Calculated properties

CoNbZr₂ [I4̄2m, no. 121] by PBE => magnetization M 0.00 Bohr magnetons per atom
LiTiO2 [R-3m] by LDA => volume per atom 10.6 Å3/atom
CuInO2 [P3m1] by PBE+U => DOS near E_F (about ±0.2 eV) 0.336 states/eV per atom, mean Fermi velocity ⟨v_F⟩ 1.917 10⁵ m/s
WGe2 [I4/mmm], +1.5% uniaxial strain along [001], other dimensions held by PBEsol => mean distance to the closest neighbouring atom 2.699 Å, shortest center-to-vertex distance in the W coordination polyhedron 2.699 Å, longest center-to-vertex distance in the W coordination polyhedron 2.810 Å
zinc blende SiSn by LDA => formation energy per atom 0.14 eV/atom
HfVS₂Se₂ [P3̄m1, no. 164] by PBE+D3(BJ) => DOS near E_F (about ±0.2 eV) 0.378 states/eV per atom, spin polarisation in the vicinity of the Fermi level 68.41 %, highest spin moment of any atom 1.199 μB
Nb₂W₃ [I4/mmm, no. 139] by vdW-DF => DOS near E_F (about ±0.2 eV) 0.529 states/eV per atom
ZrLaNO₂ [Pmma, no. 51] by SevenNet-l3i5 (machine-learned potential) => volume per atom 14.8 Å3/atom
Zn₂Na₂CSe [P4mm, no. 99], -2.4% uniaxial strain along [001] by PBEsol => hole effective mass (harmonic mean over directions) 0.797 m₀, strain energy 1.715 meV/atom, σ_uniaxial (tensile > 0) -0.949 GPa
BiSbO₂Se₂ [Cmmm, no. 65] by optB88-vdW (remark: doubtful: it includes the strain energy of another functional's geometry) => formation energy per atom -0.51 eV/atom
epsilon-Fe, +1.5% uniaxial strain along [11-20] by PW91 (remark: doubtful) => volume per atom 10.4 Å3/atom; vs experiment: unstrained Fe (Im-3m): volume 11.77 Å³/atom (300 K, diffraction)
Co₆FeMo₆ [R3̄m, no. 166] by PBE => magnetization M 0.00 Bohr magnetons per atom
PdFe [Pm3̄m, no. 221] by PBE (remark: not the ground state) => magnetization M 1.69 Bohr magnetons per atom; vs experiment: PdFe (alloy, Fm-3m): saturation moment per atom 1.685 μB (magnetic induction)
CoMnK₂F₆ [P4/mmm, no. 123], +0.8% uniaxial strain along [100] by PBEsol (remark: not the ground state) => cell length c 8.262 Å, mass density 3.689 g cm⁻³, mean distance to the closest neighbouring atom 2.194 Å, shortest center-to-vertex distance in the Co coordination polyhedron 2.031 Å, longest center-to-vertex distance in the Co coordination polyhedron 2.053 Å, mean transverse strain ε_trans -0.260 %
PbTa₂SiGe₄ [P4̄2m, no. 111] by PET-MAD-S 1.6 (machine-learned potential) => volume per atom 26.0 Å3/atom
Cd₃Ta [Pm3̄m, no. 221], +0.5% biaxial strain in the (001) plane by r2SCAN => DOS near E_F (about ±0.2 eV) 0.354 states/eV per atom, mean Fermi velocity ⟨v_F⟩ 5.514 10⁵ m/s, strain energy 0.318 meV/atom, average in-plane stress (σ_xx + σ_yy)/2 (tensile > 0) 0.745 GPa